Calculated properties

Formula & Symmetry & measured & Method & Remark & Formation energy from the elements [eV/atom] \\
\hline
Cs$_{4}$HF$_{3}$ & Pm$\bar{3}$m, #221 & - & GGA-PBEsol & - & -2.1 \\
Sc$_{3}$PbS$_{4}$ & Pm$\bar{3}$m, #221 & - & DFT-LDA & - & -1.6 \\
TiW$_{2}$CN$_{2}$ & P$\bar{6}$m2, #187 & - & r²SCAN & - & -0.9 \\
HfWN2 & P-6m2 & - & SevenNet-0 (machine-learned potential) & - & -0.9 \\
Nowotny–Juza LiZnP & - & - & PET-MAD-S 1.6+D3(BJ) (machine-learned potential) & - & -0.7 \\
HfNb$_{2}$N$_{3}$ & I4/mmm, #139 & - & optB88-vdW & doubtful: it includes the strain energy of another functional's geometry & -1.5 \\
HfTi$_{2}$N$_{3}$ & P$\bar{3}$m1, #164 & - & SevenNet-0 (machine-learned potential) & - & -1.8 \\
GaAlN$_{2}$ & R$\bar{3}$m, #166 & - & GGA-PBEsol & - & -0.8 \\
Sc2BSi2 & I4/mmm & - & r²SCAN & - & -0.1 \\
Rb$_{3}$KCl$_{4}$ & Pm$\bar{3}$m, #221 & - & PET-OMAD-S (machine-learned potential) & - & -2.0 \\
In$_{2}$AlP$_{3}$ & I$\bar{4}$m2, #119 & - & GGA-PBEsol & - & -0.3 \\
TiRu3Ta2 & P-3m1 & - & MACE-MPA-0 (machine-learned potential) & - & -0.5 \\
ilmenite-type MgGeO3 & R-3 & MgGeO3 (phase not stated): formation enthalpy = -2.5046 eV/atom (298 K) & DFT-LDA & - & -2.5 \\
TaNbC2 & P4/mmm & - & MACE-MPA-0 (machine-learned potential) & - & -0.6 \\
rock-salt LaTe & Fm-3m & formation enthalpy = -279.2 kJ/mol (298 K, Knudsen effusion mass spectrometry) & GGA-PBEsol & - & -1.6 \\
Ga$_{2}$AlNAs$_{2}$ & I$\bar{4}$m2, #119 & - & r²SCAN & - & -0.3 \\
Cu$_{3}$Au & Fm$\bar{3}$m, #225 & Cu3Au (phase not stated): formation enthalpy = -27.5 kJ/mol, or -0.0712 eV/atom (298 K) & PET-OMAD-S (machine-learned potential) & - & 0.0 \\
TiNbRu$_{2}$ & P4/mmm, #123 & - & MACE-MPA-0 (machine-learned potential) & - & -0.5 \\
Hf$_{2}$CN & R$\bar{3}$m, #166 & - & GGA-PBEsol & - & -1.5 \\
TiTaAl$_{2}$ & P4/mmm, #123 & - & GGA-PBE & - & -0.3 \\
V$_{2}$AlC MAX phase & - & formation enthalpy = -188 kJ/mol (give or take 0.037, at 298 K, from a reaction's equilibrium temperature) & SevenNet-0 (machine-learned potential) & - & -0.5 \\
ZrTa$_{3}$C$_{4}$ & Pm$\bar{3}$m, #221 & - & GGA-PBEsol & - & -0.7 \\
AgInSn & R3m, #160 & - & PET-MAD-S 1.6 (machine-learned potential) & - & 0.1 \\
scheelite SrWO$_{4}$ & I4$_{1}$/a, #88 & formation enthalpy = -393 kcal/mol (298 K) & GGA-PBE & - & -2.7 \\